Computed values

CuAlSiTe4 [I-4]
functional: r²SCAN+rVV10
formation energy: -0.3 eV/atom

MgI2 [P42/nmc], (001) surface
functional: r²SCAN+rVV10
specific surface energy: 0.1 J/m^2

tantalum oxide Ta2O5 [I41/amd]
functional: r2SCAN meta-GGA
D_calc: 7.60 g/cm^3
formation energy with respect to competing phases: -109 meV atom⁻¹
crystal binding energy relative to isolated atoms: 7.39 eV/atom
experimental value: Ta2O5 (phase not stated): cohesive energy = 7.16 eV per atom (atomization enthalpy at 298 K, from measured heats, thermochemical cycle); Ta2O5 (α (tetragonal)): density = 8.37 g/cm³ (296 K)

Ba in a 30 nm thick Al6Ga16In14N36 layer
functional: HSE06 configuration-coordinate curves, with band edges from PBE+U shifted to HSE06
activation energy for electron capture: 0.119 eV

zinc-blende AlP
functional: r2SCAN meta-GGA
D_calc: 2.34 g/cm^3
formation energy with respect to competing phases: -587 meV atom⁻¹
crystal binding energy relative to isolated atoms: 4.23 eV/atom
experimental value: density = 2.4 g/cm³ (cubic, 300 K), cohesive energy = 186.85 kcal/mol (sphalerite, heat of atomization from formation and evaporation heats)

Cl–Si–Si–Cl dimers at +1.5% strain
functional: Quantum ESPRESSO (PBE, equivalent core)
Si 2p chemical shift for the left atom: 0.67 eV
Si(2p) core-electron binding energy shift at the right atom: 0.67 eV

DyRu2SiC [Cmcm]
functional: r2SCAN meta-GGA
remark: 4f moments left out
net spin moment: 0.0 Bohr magnetons per atom

strontium nickel germanide SrNiGe [Pnma], (001) surface, nonmagnetic calculation
functional: r2SCAN meta-GGA
specific surface energy: 0.6 J/m^2

Mg-Cu-Ga-Al compound Mg2Cu2GaAl [Cmcm], (010) surface
functional: RPBE
DFT-RPBE adsorption energy E_ads of H: 0.00 eV
ΔE_CH3* (RPBE): 1.13 eV
ΔE_H* − ΔE_CH3* from RPBE: -1.12 eV

Tl2C2O5 [C2/c]
functional: r²SCAN+rVV10
theoretical E_g: 3.6 eV

CrOCl [Pmmn], compare: mixture
functional: RPBE
DFT-RPBE band gap energy E_g: 0.71 eV
experimental value: band gap = 3.2 eV

Ta6C2N [P-31m], (21-31) surface
functional: r2SCAN meta-GGA
specific surface energy: 3.1 J/m^2

lithium indium selenide LiInSe2 [R-3m]
functional: r2SCAN meta-GGA
formation energy: -1.0 eV/atom

CsSbO3 [R-3]
functional: r²SCAN+rVV10
net spin moment: 0.0 Bohr magnetons per atom

Th3P4-type Ti3N4 [I-43d]
functional: r2SCAN meta-GGA
formation energy: -1.5 eV/atom

Zn2NI [Pnma]
functional: r²SCAN+rVV10
D_calc: 5.78 g/cm^3
formation energy with respect to competing phases: -60 meV atom⁻¹
crystal binding energy relative to isolated atoms: 2.76 eV/atom

calcium gold germanide CaAuGe [Pnma]
functional: r2SCAN meta-GGA
theoretical E_g: 0.0 eV

barium magnesium silicide BaMg2Si2 [I4/mmm], (103) surface
functional: GGA-PBE
specific surface energy: 0.6 J/m^2

lithium barium germanide Li2Ba2Ge3 [Cmcm], (111) surface
functional: GGA-PBE
specific surface energy: 0.6 J/m^2

Li7O2I3 [I4/mmm]
functional: r²SCAN+D4
D_calc: 3.83 g/cm^3
formation energy with respect to competing phases: 61 meV atom⁻¹

TiPS [Immm]
functional: GGA-PBE
mean atomic volume: 15 Å3/atom

SrSn3S4 [R3m]
functional: r²SCAN+rVV10
net spin moment: 0.0 Bohr magnetons per atom

Mg-Pt-Au compound MgPt2Au [P4/nmm], (001) surface
functional: r2SCAN meta-GGA
work function φ: 5.3 eV

Sc-Mg compound ScMg2 [P-3m1], H in an interstitial position (H_i)
functional: GGA-PBE
H binding energy (one added atom): 0.97 eV
change in cell volume induced by one extra hydrogen atom: 3.7 Å^3
change in total magnetization of the cell upon insertion of one H atom: -1.11 μB

Si:B,As grown at 700 °C with [B] = 10^19.15 cm⁻³ and [As] = 10^19.1 cm⁻³
functional: VASP (PBEsol with hybrid band edges)
log10 hole carrier concentration (cm-3): 18.19
acceptor binding energy: 0.0274 eV
solute supersaturation Δμ: 0.0358 eV

molybdenum technetium phosphide MoTcP [P-62m]
functional: r2SCAN meta-GGA
D_calc: 9.00 g/cm^3
formation energy with respect to competing phases: 71 meV atom⁻¹
crystal binding energy relative to isolated atoms: 5.50 eV/atom
density of states at the Fermi level: 0.69 per eV per atom

rubidium scandium indium oxide Rb2ScInO4 [C2/m]
functional: r2SCAN meta-GGA
mean atomic volume: 15 Å3/atom

H3CO–Si–Si–NH2 dimers at −2% strain
functional: Quantum ESPRESSO (PBE, equivalent core)
Si 2p chemical shift for the left atom: 0.96 eV
Si(2p) core-electron binding energy shift at the right atom: 0.72 eV

threefold-coordinated F next to Y in 2 nm HfO2 on 1.4 nm SiO2 with a +0.2 V dipole
functional: HSE06 trap levels in multiphonon rate equations with Poisson's equation
log₁₀ of the threshold voltage shift ΔV_th in mV: -0.720

barium iodide BaI2 [Fm-3m]
functional: r2SCAN meta-GGA
mean atomic volume: 48 Å3/atom
experimental value: BaI2 (Pnma): volume = 42.18 Å³/atom (diffraction)

scandium aluminum oxide Sc3AlO6 [R-3]
functional: r2SCAN meta-GGA
D_calc: 3.90 g/cm^3
formation energy with respect to competing phases: -1 meV atom⁻¹
crystal binding energy relative to isolated atoms: 6.99 eV/atom

AlN: AlN with 5 N added, in charge state +2, structure 1b7bd0
functional: our DFT code (PBEsol)
relative energy (starting structure = 0): 1.26 eV